DFT results

* AlGa₅N₃As₃ [P31m], Sn incorporated on the As sublattice (SnAs) (next to 1 Al and 3 Ga), 1 out of 9: r2SCAN (remark: doubtful: the k-mesh, or the interpolation on it, may be too coarse) unit cell dimension a 6.161 Å, lattice parameter c 6.091 Å, avg. dopant–NN distance (4 neighbors) 2.522 Å
* NbPo₂H [R3m]: HSE06+D3 unit cell dimension a 3.630 Å, lattice parameter c 22.41 Å, volumetric mass density 9.972 g/cm3, average nearest-neighbor distance 2.494 Å, mean interlayer distance 7.472 Å
* Cu₇Si [Fm3̄m]: r2SCAN unit cell dimension a 7.167 Å
* Al₄Cu₃Ag₂Ti [Cm]: r2SCAN unit cell dimension a 12.90 Å, lattice constant b 4.183 Å, lattice parameter c 6.468 Å, volumetric mass density 6.165 g/cm3, average nearest-neighbor distance 2.523 Å, conventional unit-cell parameter β 119.8 degrees
* Pd₉Zr₂Ge [P4/mmm], Ti incorporated on the Zr sublattice (TiZr), 1 out of 4: r2SCAN unit cell dimension a 3.955 Å, lattice parameter c 11.81 Å, avg. dopant–NN distance (12 neighbors) 2.775 Å, per-atom volume change ΔV/V0 -1.291 %
* In₂ZnS₂Se₂ [P1]: r2SCAN unit cell dimension a 5.600 Å, lattice constant b 5.647 Å, lattice parameter c 6.927 Å
* In₃CoY₈ [P6₃mc]: r2SCAN unit cell dimension a 10.35 Å, lattice parameter c 7.090 Å; vs experiment: a = 10.368, c = 7.007 Å (X-ray powder diffraction)
* Mo₅Nb₂Ti [I4/mmm]: r2SCAN unit cell dimension a 6.369 Å, lattice parameter c 6.364 Å
* Cr2RhN [P-6m2]: r2SCAN unit cell dimension a 2.664 Å, lattice parameter c 6.726 Å
* tetragonal Nb₄N₃, Pb incorporated on the Nb sublattice (PbNb) (5-fold site), with 25% lead: PBEsol unit cell dimension a 4.528 Å, lattice parameter c 8.767 Å, avg. dopant–NN distance (5 neighbors) 2.424 Å, per-atom volume change ΔV/V0 10.11 %
* NaBC [P6̄m2], Ge incorporated on the B sublattice (GeB), 1 out of 12: r2SCAN unit cell dimension a 2.855 Å, lattice parameter c 4.209 Å, avg. dopant–NN distance (3 neighbors) 1.876 Å, per-atom volume change ΔV/V0 4.599 %
* PtY₅Se₄ [Fmmm], Te incorporated on the Se sublattice (TeSe) (site 1 of 2), 1 out of 12: r2SCAN unit cell dimension a 5.762 Å, lattice constant b 5.769 Å, lattice parameter c 29.60 Å, avg. dopant–NN distance (6 neighbors) 3.022 Å, per-atom volume change ΔV/V0 1.556 %
* Li₂RbSbBr₆ [R3̄], Pb incorporated on the Sb sublattice (PbSb), 1 out of 4: r2SCAN unit cell dimension a 6.946 Å, lattice parameter c 24.91 Å, avg. dopant–NN distance (6 neighbors) 2.872 Å, per-atom volume change ΔV/V0 0.271 %
* Ta5Ti2C7 [R-3m], Si substituting for C (site 1 of 4), 14.3% Si: r2SCAN unit cell dimension a 3.113 Å, lattice parameter c 58.45 Å, avg. dopant–NN distance (6 neighbors) 2.807 Å, per-atom volume change ΔV/V0 7.591 %
* Au3Zn13 [Amm2]: r2SCAN unit cell dimension a 7.756 Å, lattice constant b 7.755 Å, lattice parameter c 7.871 Å
* Sn₂Ir₂Ba [P4/nmm]: r2SCAN unit cell dimension a 4.589 Å, lattice parameter c 11.05 Å, volumetric mass density 10.84 g/cm3, average nearest-neighbor distance 2.850 Å, shortest interatomic distance 2.674 Å
* Al₅Mn [P6̄2m]: r2SCAN unit cell dimension a 4.661 Å, lattice parameter c 4.479 Å
* LiLaPtSn [F-43m], Au substituting for Pt, 1 in 8: r2SCAN unit cell dimension a 6.970 Å, avg. dopant–NN distance (8 neighbors) 3.052 Å, per-atom volume change ΔV/V0 1.007 %
* tetragonal H₄NI: HSE06+D3 unit cell dimension a 6.123 Å, lattice parameter c 4.415 Å; vs experiment: a = 4.315 Å (tetragonal CsCl type, below -42 C)
* Al₃Pt₂ [P3̄m1]: r2SCAN unit cell dimension a 4.209 Å, lattice parameter c 5.195 Å; vs experiment: a = 4.207, c = 5.173 Å (Ni2Al3 type, powder XRD with LaB6 standard)
* AlPd₈ [I4/mmm]: r2SCAN unit cell dimension a 8.285 Å, lattice parameter c 3.870 Å, volumetric mass density 10.98 g/cm3, average nearest-neighbor distance 2.718 Å, mean separation ⟨d⟩ between palladium and its 12 closest neighbors 2.757 Å
* Zr₂ScN₃, (101̄0) slab, ~11 Å slab cut parallel to the {211} planes of the cubic parent structure: PBEsol unit cell dimension a 3.200 Å, lattice constant b 7.829 Å, average nearest-neighbor distance 2.138 Å, vertical height h between the lowest and highest atoms 9.853 Å
* TiTa2Nb6 [C2/m]: r2SCAN unit cell dimension a 13.65 Å, lattice constant b 4.668 Å, lattice parameter c 5.442 Å, volumetric mass density 9.961 g/cm3, average nearest-neighbor distance 2.810 Å, conventional unit-cell parameter β 111.6 degrees
* ZnCd₃SSe₃ [Pm]: r2SCAN unit cell dimension a 6.891 Å, lattice constant b 4.170 Å, lattice parameter c 7.320 Å
* akimotoite (MgSiO3) [R-3], Co substituting for Mg, 1 in 8: r2SCAN unit cell dimension a 4.731 Å, lattice parameter c 13.59 Å, avg. dopant–NN distance (6 neighbors) 2.104 Å, per-atom volume change ΔV/V0 0.255 %
* AlIn₅Sb₆ [P3m1]: r2SCAN unit cell dimension a 4.592 Å, lattice parameter c 22.47 Å
* Al₄Cu₂NiRu [Amm2]: r2SCAN unit cell dimension a 3.026 Å, lattice constant b 5.745 Å, lattice parameter c 11.68 Å
* Ba₃SiO₅ [I4/mcm], Zn incorporated on the Si sublattice (ZnSi), 1 out of 4: r2SCAN unit cell dimension a 7.254 Å, lattice parameter c 11.50 Å, avg. dopant–NN distance (4 neighbors) 1.887 Å, per-atom volume change ΔV/V0 0.760 %
* Pt₄ThLaSi₄ [C2/m]: r2SCAN unit cell dimension a 6.006 Å, lattice constant b 9.916 Å, lattice parameter c 6.089 Å
* IrFe₃, (100) slab, ~8 Å thick ({0001} of the parent hexagonal lattice): PBEsol (remark: doubtful) unit cell dimension a 4.387 Å, lattice constant b 5.029 Å, average nearest-neighbor distance 2.460 Å, vertical height h between the lowest and highest atoms 6.053 Å
* Mo₄S₂Se₃Te₃ [P1], As incorporated on the Te sublattice (AsTe) (site 3 of 3), 1 out of 6: r²SCAN+D3(BJ) unit cell dimension a 3.345 Å, lattice constant b 5.776 Å, lattice parameter c 13.56 Å, avg. dopant–NN distance (3 neighbors) 2.536 Å, per-atom volume change ΔV/V0 -2.501 %
* AlAgSe₂ [P4₂/m]: HSE06 unit cell dimension a 6.524 Å, lattice parameter c 6.159 Å, volumetric mass density 3.709 g/cm3, average nearest-neighbor distance 2.436 Å, shortest interatomic distance 2.412 Å; vs experiment: AlAgSe2 (chalcopyrite, I-42d): density = 5.07 g/cm³ (X-ray)